Compound	Symmetry	System	Method	Remark	Result	experiment
Co	-	(0001) film, about 8 Å thick	RPBE	-	net magnetic moment μ 1.71 μB per atom	-
TaVS5	Pmm2	-	PBE+D3(BJ)	-	near-Fermi-level density of states (DOS, window half-width ≈ 0.2 eV) 0.269 states/eV per atom	-
MnP-type nickel monosilicide	-	-	DFT (LDA)	doubtful: it includes the strain energy of another functional's geometry	formation enthalpy -0.58 eV atom⁻¹	formation enthalpy = -85.3 kJ/mol (298 K)
MgO₄Zn₃	P3m1	In dopant on a Zn site (InZn) (site 2 of 3), 8.33% In-doped	DFT-PBEsol	-	computed widest gap in the density of states around E_F 0.763 eV; computed occupied-unoccupied gap 0.000 eV	Mg0.25Zn0.75O (alloy, wurtzite, P63mc): band gap = 3.8 eV (film, 300 K, optical absorption)
IrO₄Ru	Cmmm	Nb dopant on an Ir site (NbIr), site fraction 1/4	DFT-r2SCAN	-	near-Fermi-level density of states (DOS, window half-width ≈ 0.4 eV) 0.472 states/eV per atom	-
zinc blende gallium phosphide	-	(1 1 0) surface plane, 9.6 Å thick layer	PBE+D4	-	EA 4.27 eV	electron affinity = 3.45 eV (single crystal, (110) face, cleaved surface, approximate preliminary value, photoemission)
In4P3Sb	P-43m	neutral Sb-on-P antisite, 32-atom cell	DFT-r2SCAN	-	mean radial shift ⟨Δr⟩ of the defect's first neighbours (negative if inward) 0.198 angstrom; maximum displacement of a host atom from its unrelaxed position 0.199 angstrom	-
sodium nitrite (NaNO₂)	Imm2	(1 0 0) surface plane, 3.5 Å thick layer	DFT-PBEsol	-	EA 3.00 eV	-
AgLiNb₂Te₆	C2/m	-	DFT (LDA)	-	computed bandgap 0.00 eV	-
beta-silicon nitride	-	(0001) surface plane, 4.4 Å thick layer	DFT-PBE	-	computed bandgap 1.25 eV	bulk Si3N4 (amorphous): band gap = 5.0 eV (approximate value)
O₄SiSn	C222₁	-	r2SCAN+D3(BJ)	-	V/N 15.1 Å³ per atom	-
Ag₂CoCu	P4mm	-	DFT-PBE	-	near-Fermi-level density of states (DOS, window half-width ≈ 0.2 eV) 0.802 states/eV per atom; ⟨v_F⟩ 3.064 10⁵ m/s; electron spin polarization in an energy window around E_F -69.54 %; largest atomic spin magnetic moment 1.634 μ_B	-
Si₃Sn	R3m	As dopant on a Si site (AsSi) (next to 3 Si and 1 Sn), +3% (0001) biaxial strain ({111} of the parent cubic lattice), 1 out of 21 replaced	DFT (LDA)	doubtful: it includes the strain energy of another functional's geometry	energy of substitution 0.07 eV	-
C₆GeSi₄Sn	Cm	-	GFN1-xTB (tight binding)	-	CBM effective mass 0.45 m₀	-
TiSnS4	C2/m	sheet, 2 layers	DFT-r2SCAN	-	EA 6.40 eV	-
MoNiP	P-62m	neutral P-on-Mo antisite defect (PMo), 27-atom supercell, elemental reference states	PET-OMAD-S (machine-learned potential)	-	E_f 2.25 eV	-